DFT results

When Pd$_2$Ag$_2$Zn (#139) is calculated with GGA-PBEsol, the mean atomic volume is 15.0 Å^3/atom. When ordered Cd$_{0.4}$Zn$_{0.6}$O (#166) is calculated with r²SCAN, the mean atomic volume is 11.1 Å^3/atom. We ran PET-OMat-S (machine-learned potential) on Ca$_2$Rh$_3$Zn (#166) and found that its mean atomic volume is 18.2 Å^3/atom. We ran r2SCAN+D3(BJ) on YVS4 (P-1) and found that its mean atomic volume is 24.3 Å^3/atom. We ran r²SCAN on Be$_4$ZnSe$_5$ (#160) and found that its mean atomic volume is 18.3 Å^3/atom. When Ca4Bi6O13 (Amm2) (at 15 GPa) is calculated with MACE-MPA-0+D3(BJ) (machine-learned potential), the mean atomic volume is 14.0 Å^3/atom. When K2NiF4-type rubidium tetrafluorozincate (#139) is calculated with HSEsol+SOC, the mean atomic volume is 16.3 Å^3/atom. When TiIrCu$_2$ (#129) is calculated with DFT-LDA, the mean atomic volume is 12.8 Å^3/atom. When zinc-blende ZnS (F-43m) is calculated with PET-MAD-S 1.6 (machine-learned potential), the mean atomic volume is 19.6 Å^3/atom. In the lab, it shows a volume of 19.84 Å³/atom (diffraction). We ran r²SCAN on BaSrFe$_2$C$_6$ (#225) (remark: doubtful) and found that its mean atomic volume is 12.6 Å^3/atom. We ran GGA-PBEsol on calcium pyrotantalate (#12) and found that its mean atomic volume is 15.9 Å^3/atom. Experimentally, Ca2Ta2O7 (Fd-3m) has a volume of 12.67 Å³/atom (diffraction). When BaCaFe (#11) is calculated with r²SCAN, the mean atomic volume is 38.0 Å^3/atom. We ran r2SCAN+D3(BJ) on AgNCO (#11) (-1.5% uniaxial strain parallel to [100]) and found that its mean atomic volume is 14.1 Å^3/atom. Measurements on unstrained AgNCO (P21/m) find a volume of 14.89 Å³/atom (diffraction). When AgRhCo$_4$Al$_6$ (#139) is calculated with HSE, the mean atomic volume is 12.3 Å^3/atom. We ran r2SCAN+D4 on IBrCl$_2$ (#2) (pressure: 2 GPa) and found that its mean atomic volume is 28.2 Å^3/atom. When ScNbO4 (Pnc2) is calculated with r²SCAN, the mean atomic volume is 11.7 Å^3/atom. When K2CdSnS4 (I-42m) (+0.5% biaxial strain in the (110) plane) is calculated with DFT-LDA, the mean atomic volume is 23.7 Å^3/atom. We ran r2SCAN+SOC on InGa3P3Sb (P3m1) and found that its mean atomic volume is 23.7 Å^3/atom. When ZrSeTe (P63mc) is calculated with HSE06+D3(BJ), the mean atomic volume is 26.5 Å^3/atom. We ran GGA-PBEsol on CsHf2N3 (P-3m1) and found that its mean atomic volume is 14.8 Å^3/atom. We ran GGA-PBEsol on Rb$_2$CsRhF$_6$ (#225) and found that its mean atomic volume is 20.4 Å^3/atom. We ran AM05 on CaLa$_2$Hg$_3$ (#123) and found that its mean atomic volume is 26.7 Å^3/atom. We ran r²SCAN on Ga$_2$BAlN$_3$P (#6) and found that its mean atomic volume is 11.4 Å^3/atom. When TiIn$_3$ (#139) is calculated with r²SCAN, the mean atomic volume is 21.0 Å^3/atom. When YAl$_2$S$_3$ (#164) is calculated with r²SCAN, the mean atomic volume is 17.9 Å^3/atom. We ran HISS on Al3BN2Sb2 (P3m1) and found that its mean atomic volume is 16.3 Å^3/atom. When HfTaAsP (#186) is calculated with GGA-PBEsol, the mean atomic volume is 17.4 Å^3/atom. We ran r2SCAN50 on Ca3NAs (P63/mmc) and found that its mean atomic volume is 22.0 Å^3/atom. Measurements on Ca3NAs (Pnma) find a volume of 21.59 Å³/atom (diffraction). We ran MS-B86bl on TaCoIr$_2$ (#119) and found that its mean atomic volume is 13.8 Å^3/atom. We ran vdW-DF3-opt1 on tantalum tetrafluoride (#139) (biaxially strained by -2% in the (001) plane) and found that its mean atomic volume is 12.2 Å^3/atom. We ran GGA-PBEsol on Zn2HfO4 (Cmmm) and found that its mean atomic volume is 11.8 Å^3/atom. We ran GGA-PBEsol on ScYTa2O8 (P2) and found that its mean atomic volume is 12.0 Å^3/atom.